Calculated properties

tetragonal ZrNiCuSi2 (I-4m2); hybrid DFT (HSE06) (remark: without LO-TO splitting); highest-frequency Γ mode without LO–TO splitting: 509 1/cm
trigonal Li2TaNbO4 (P-3m1), 2/2 SL; DFT (PBEsol); Debye temperature from elastic constants: 594.8 K
tetragonal Ti4Ru (I4/m); DFT (PBEsol); density of states within about 0.2 eV of the Fermi energy: 1.324 states/eV per atom
Zr2Ta3Ir (R-3m); DFT (PBEsol); bulk resistivity at room temperature: 20 μΩ cm
orthorhombic calcium metasilicate (CaSiO3) (Imma); DFT (LDA); cell volume per atom: 9 Å³ per atom; vs experiment: CaSiO3 (P-1): volume 12.56 Å³/atom (diffraction)
NiPdAu2Sn8 (I4/mmm); DFT (PBEsol); density of states within about 0.4 eV of the Fermi energy: 0.454 states/eV per atom; Hill shear modulus: 9.42 GPa; Young's modulus E in the Hill approximation: 27.23 GPa; highest Γ-point phonon frequency of the simulation cell: 157.6 1/cm; alloy formation enthalpy from the P4/mmm parent compounds PdAuSn4 and NiAuSn4: -0.820 meV atom⁻¹; Poisson's ratio from the Hill-averaged bulk and shear moduli: 0.446
In6WO12 (R-3), -3% biaxial strain in the (0001) plane; PET-OMAD-S+D3(BJ) (machine-learned potential); cell volume per atom: 12 Å³ per atom; vs experiment: unstrained In6WO12 (R-3): volume 12.19 Å³/atom (diffraction)
rhombohedral Sc2SnSb (R-3m), cell parameters taken from Sc2SnAs; hybrid DFT (HSE06) (remark: without LO-TO splitting); highest-frequency Γ mode without LO–TO splitting: 296 1/cm
BaMg2InGa (I4mm); hybrid DFT (HSE06); density of states within about 0.2 eV of the Fermi energy: 0.428 states/eV per atom
orthorhombic MgCd2Hg2Te5 (Imm2); DFT (r2SCAN); E_f: -0.5 eV atom⁻¹
monoclinic Hf2PTe2 (C2/m); DFT (r2SCAN); density of states within about 0.4 eV of the Fermi energy: 0.295 states/eV per atom
orthorhombic Fe2Pd4CuPt (Cmmm), at 12 GPa; DFT (PBEsol); magnetic moment: 0.9 μB/atom
rhombohedral lanthana (La2O3) (R-3); r2SCAN+rVV10; total-energy difference E − E_P-3m1: 123.9 meV atom⁻¹
RuPdSi2 (P4/mmm); PET-OMAD-S (machine-learned potential); bulk modulus K: 206 GPa
tetragonal silver lanthanum molybdate (LaAgMo2O8) (I-4); DFT (r2SCAN) (remark: without LO-TO splitting); highest-frequency Γ mode without LO–TO splitting: 892 1/cm
tetragonal Li2AlGaSe4 (I-4); hybrid DFT (HSE06); E_f: -1.1 eV atom⁻¹